Compound; Space group; Case; Method; Mean atomic volume [Å³/atom]; expt.
AlB2-type NbB₂; P6/mmm, hexagonal; (101̄0) in-plane biaxial strain of +0.8%; DFT (PBEsol); 9.2; -
Y₂SSe₂; Immm, orthorhombic; -; r2SCAN meta-GGA; 27.9; -
Au₂AgIn₂Sn; P4̄m2, tetragonal; -; HSE06 hybrid DFT; 23.3; -
ordered Ga₀.₅Al₀.₅N; P4/mmm, tetragonal; -1.5% [100] uniaxial strain; PET-MAD-S 1.6+D3(BJ) (machine-learned potential); 8.6; -
CaYCuSi; F4̄3m, cubic; -; HSE06 hybrid DFT; 21.8; -
LaYRh₂; Pm, monoclinic; -; BLYP; 24.0; -
Au₃Ag₂; C2/m, monoclinic; (001) in-plane biaxial strain of -1.2%; SevenNet-l3i5 (machine-learned potential); 18.0; -
HfTi2Zn3; P-3m1; -; PET-OMat-S (machine-learned potential); 16.4; -
Cs₃NbSeTe₃; R3m, rhombohedral; -; r2SCAN meta-GGA; 47.6; -
Al₆NP₄As; P3m1, trigonal; -; LC-ωPBE; 18.6; -
LaCu; R3̄m, rhombohedral; -; rSCAN; 26.2; -
Hf₂TiSiO₈; Cmm2, orthorhombic; -; r2SCAN meta-GGA; 10.7; -
ordered CdSi₀.₅Ge₀.₅PBi; C2, monoclinic; -; DFT (PBEsol); 26.7; -
ordered Hf₂Ge₀.₅Si₀.₅; I422, tetragonal; -; DFT (PBEsol); 18.5; -
ZrCuGeSi; P4/nmm, tetragonal; -; DFT (PBEsol); 15.6; -
NaNbO₃; R3m, rhombohedral; -; r2SCAN meta-GGA; 12.5; NaNbO3 (Pbcm): volume 11.88 Å³/atom (diffraction)
TiIr₂Ga; I4/mmm, tetragonal; -; r2SCAN meta-GGA; 14.3; -
ZnSiSb2; I-42d; -0.5% biaxial strain in the (100) plane; DFT (PBEsol); 26.9; -
AlN; R3m; -; DFT (PBEsol); 10.5; AlN (P63mc): volume 10.43 Å³/atom (diffraction)
CuGaAl2; Cmcm; -; r2SCAN+rVV10; 15.4; -
YHBrI; P6₃mc, hexagonal; under 1 GPa pressure; r2SCAN+D3(BJ); 23.5; -
SrPtGe₃; Fmm2, orthorhombic; -; AM05; 20.3; -
TiRu₇; Fm3̄m, cubic; -; r2SCAN+rVV10; 13.6; -
GaAl₂As₂Sb; Pm, monoclinic; -; DFT (PBEsol); 24.7; -
Al₄N₃P; Pm, monoclinic; (001) in-plane biaxial strain of +1.5%; DFT (PBEsol); 12.7; -
rock salt BaO; Fm3̄m, cubic; -; DFT (PBEsol); 21.0; -
Pb₄CdS₃Se₂; R3m, rhombohedral; -; DFT (PBEsol); 25.4; -
LaHf₂Cu₃In₆; C2/m, monoclinic; -; HSE06 hybrid DFT; 21.0; -
La₂NiGa₃; Pmm2, orthorhombic; -; PET-OMat-S (machine-learned potential); 22.6; -
TlInS2; R3m; -; DFT-LDA; 22.6; TlInS2 (P63/mmc): volume 23.63 Å³/atom (diffraction)
Ba₃InO; Pm3̄m, cubic; -; DFT-LDA; 31.0; -
Cu2ZrP2; P-3m1; -; HSE06 hybrid DFT; 15.5; -